Simulation summary

Mg$_{26}$SnSe$_{27}$ in Fm$\bar{3}$m, No. 225 | r²SCANh | calculated E$_{gap}$ 2.46 eV
Cs8Hg7MnH8F48 in Cm | HSE06 | calculated E$_{gap}$ 1.77 eV
defect chalcopyrite ZnGa$_{2}$Se$_{4}$ | r²SCAN+rVV10 | calculated E$_{gap}$ 2.06 eV [expt.: band gap 2.2 eV (defect chalcopyrite, 298 K, approximate)]
InGa$_{3}$O$_{6}$ in Cm, No. 8 | HSE06 | calculated E$_{gap}$ 3.31 eV [expt.: In0.5Ga1.5O3 (alloy, monoclinic beta-Ga2O3 type (dominant), C2/m): band gap 4.55 eV (film)]
SrCaCuGe3 in Fmmm | r²SCAN+rVV10 | calculated E$_{gap}$ 0.00 eV
Mg$_{2}$CdZn$_{2}$Te$_{5}$ in C2, No. 5 | r²SCAN+rVV10 | calculated E$_{gap}$ 2.15 eV
Ca$_{26}$CrF$_{54}$ in Immm, No. 71 | HSE06 | calculated E$_{gap}$ 4.34 eV
Sr$_{2}$AlCrAsO$_{3}$ in P4/nmm, No. 129 | HSE06 | calculated E$_{gap}$ 0.00 eV